First-principles data

## tetragonal HfO2 (hafnium oxide) (#137)
HSE06@PBE results
theoretical band-gap energy: 6.48 eV
measured: HfO2 (phase not stated): band gap = 5.8 eV

## m-zirconia, (010) biaxial strain, ε = -0.75%
HSE06@PBE results
theoretical minimum direct band gap: 5.807 eV
measured: unstrained ZrO2 (monoclinic, P21/c): smallest direct gap = 5.3 eV (electron energy loss spectroscopy)

## D022 TaAl3 (I4/mmm)
revPBE results
mean density of states in a window of roughly ±0.2 eV centred on E_F: 0.154 states/eV per atom
average v_F: 3.502 10⁵ m/s

## monoclinic SnCuAg2 (#11), (001) biaxial strain, ε = +3%
DFT (PBE) results
mean density of states in a window of roughly ±0.2 eV centred on E_F: 0.258 states/eV per atom

## trigonal PbTaS3Te (#156), pressure: 0.5 GPa
DFT (PBEsol) results
mean density of states in a window of roughly ±0.2 eV centred on E_F: 0.563 states/eV per atom

## TiHfSe2Te2, two-dimensional crystal, ε_xx = +1.5%, other strain components zero, x ∥ shortest lattice vector
DFT (PBEsol) results
remark: doubtful
workfunction: 4.94 eV

## LiCuIn2Te4 (I-4), +1% biaxial strain in the (001) plane
DFT (PBEsol) results
cell volume per atom: 31.1 A^3/atom

## MoS2 (molybdenum disulfide), two-dimensional crystal
r2SCAN meta-GGA results
ionization energy: 6.11 eV

## hexagonal Co3CrNb2 (#194)
DFT (PBEsol) results
mean density of states in a window of roughly ±0.4 eV centred on E_F: 1.234 states/eV per atom

## rhombohedral Si5CGe4 (#160), (0001) biaxial strain, ε = +3%
DFT (PBEsol) results
cell volume per atom: 19.9 A^3/atom

## trigonal ZnMgSe2 (#156)
PBEsol+U results
orientationally averaged effective hole mass (harmonic average): 0.344 m0

## monoclinic TiZr2HfO8 (#8), pressure: 4 GPa
DFT (PBE) results
distance from hafnium to the furthest atom in its first coordination sphere: 2.118 Å
(V − V_0)/V_0: -2.203 %

## Na6SbPTe8 (Amm2)
PET-OMat-S (machine-learned potential) results
bulk modulus B: 17 GPa

## rhombohedral Co2Fe (#160), (10-10) biaxial strain, ε = -3%
DFT (PBEsol) results
remark: doubtful
strain energy: 24.55 meV per atom

## CoNi3Ge2Si2 (Pm)
DFT (PBEsol) results
formation energy: -0.48 eV atom⁻¹

## hexagonal In4AuCo7 (#187), pressure: 8 GPa
DFT (PBEsol) results
net spin moment: 0.72 Bohr magnetons per atom

## Mn2BiAsO6 (Cmc21)
r2SCAN meta-GGA results
net spin moment: 0.00 Bohr magnetons per atom

## monoclinic Mo5TaN6 (#12), pressure: 6 GPa
DFT (PBE) results
cell volume per atom: 10.1 A^3/atom

## Sb2OS2 (antimony oxysulfide), two-dimensional crystal, uniaxial strain of +4.8% in the sheet plane, transverse to the shortest primitive vector
DFT (PBEsol) results
strain energy: 6.534 meV per atom
uniaxial stress as force per unit width (positive for tension): 1.014 N/m

## hexagonal Co3Zr3Ge2Si (#189)
DFT-LDA results
mean density of states in a window of roughly ±0.2 eV centred on E_F: 0.791 states/eV per atom
max. atomic spin moment m_s: 0.000 Bohr magnetons

## triclinic Ti3ZrO8 (#1), (001) biaxial strain, ε = -0.5%
DFT-LDA results
cell volume per atom: 11.7 A^3/atom

## ScInN2 (P-3m1)
DFT (PBE) results
formation energy: -0.78 eV atom⁻¹

## NaCl-type rubidium iodide
PET-OMAD-S (machine-learned potential) results
cell volume per atom: 48.5 A^3/atom
measured: volume = 49.21 Å³/atom (diffraction)

## orthorhombic MoTaGeSi3 (#38), (001) biaxial strain, ε = +1.5%
DFT (PBEsol) results
lattice parameter along the a axis: 4.672 Å
b-axis lattice constant: 4.675 Å
c-axis length: 8.005 Å
ρ: 8.239 g/cm3
average nearest-neighbor distance: 2.650 Å
minimum first-shell coordination distance d_min of Mo: 2.671 Å